compound; symmetry; case; method; result; measured
ordered W₀.₅Mo₀.₅S₀.₅Se₁.₅; P3m1; -; HSE06@PBE; calculated band gap 1.29 eV; -
ordered PbZr₀.₅Ti₀.₅O₃; P4/mmm; -; DFT (PBEsol); hole effective mass m_h* harmonically averaged over directions 0.432 m₀; -
2H-tantalum(IV) sulfide; -; at 1.5 GPa; PBE+D3(BJ); density of states within about 0.2 eV of the Fermi energy 0.749 states/eV per atom; -
K6TaNbO16; C2; -; HSE06@PBE; calculated band gap 5.21 eV; -
wurtzite lithium fluoride; -; -; PET-OMAD-S (machine-learned potential); "elastic stiffness c44 23.53 GPa; Poisson's ratio (Voigt–Reuss–Hill average) 0.330; longitudinal sound velocity v_l (polycrystalline) 6.154 km s⁻¹; transverse acoustic velocity v_T in polycrystalline form 3.103 km s⁻¹; θ_D^el 481.3 K"; LiF (Fm-3m): Poisson's ratio 0.225, longitudinal speed of sound 7.2 km/s (298 K), transverse speed of sound 4.29 km/s (298 K), Debye temperature 730 K
ordered Si₁.₅Ge₀.₅C; Cm; -; DFT (r2SCAN); "unit-cell edge length a 12.10 Å; b 3.293 Å; c 8.295 Å; ρ_calc 3.784 g/cm3; mean nearest-neighbour (NN) spacing 1.976 Å; conventional unit cell angle β 106.2 degrees"; -
Ge2ZrHfO6; P4/mmm; -; DFT (PBE); incompressibility 164 GPa; -
CoNiGeSi; Pm; [001]–[010] shear strain: +4.5%; DFT (PBE); density of states within about 0.2 eV of the Fermi energy 0.382 states/eV per atom; -
zinc-blende ZnSe; -; uniaxial strain ε = +1.2% along [110]; GLLB-SC; m_e* 0.12 m₀; unstrained ZnSe (F-43m): electron mass 0.17 m_e
ordered Sr₀.₅Ca₀.₅SnO₃; P4/mmm; -; rigid-ion Morse (force field); minimum optical phonon frequency ω_min at the Γ point (imaginary modes negative) -36.22 cm⁻¹; -
MoSnS4; P2/m; -; rVV10; volume per atom 21.5 Å³ per atom; -
MnCoGe; P6₃/mmc; -; MACE-MPA-0 (machine-learned potential); volume per atom 12.6 Å³ per atom; -